CdZnS2 (space group R3m) / DFT-PBEsol / volume 21.9 Å3/atom
Ga7Te10 (space group R32), at 6 GPa / DFT (r2SCAN) / volume 27.6 Å3/atom [observed: Ga7Te10 (R32) at ambient pressure: volume = 31.10 Å³/atom (diffraction)]
Zr3HfO8 (space group P-4m2) / DFT-PBEsol / volume 11.0 Å3/atom
Ca2Ta2O7 (space group Fd-3m) / DFT-PBEsol / volume 12.9 Å3/atom [observed: volume = 12.67 Å³/atom (diffraction)]